[r2SCAN] copper tin telluride (Cu₂SnTe₃) (Imm2), +1.5% biaxial strain parallel to (010): lattice constant a = 4.428 Å, lattice constant b = 12.85 Å, lattice constant c = 6.172 Å, density = 5.944 g/cm³, mean distance to the nearest neighbour = 2.625 Å, shortest distance from Cu to its first shell of neighbours = 2.588 Å [expt.: Cu2SnTe3 (Imm2): a = 4.274, b = 12.833 Å (powder XRD, on the paper's own axes); unstrained Cu2SnTe3 (cubic, F-43m): density = 6.28 g/cm³ (calculated from X-ray cell)]
[r2SCAN] intermetallic LiNbIrAl (F4̄3m): bulk modulus = 181 GPa
[r²SCAN-L] titanium aluminum nitride (TiAlN₂) (P3m1): density of states within about 0.4 eV of the Fermi level = 0.458 states/eV per atom
[r2SCAN] magnesium silver manganese oxide (MgAg₂MnO₄) (P2/m): computed band gap = 0.67 eV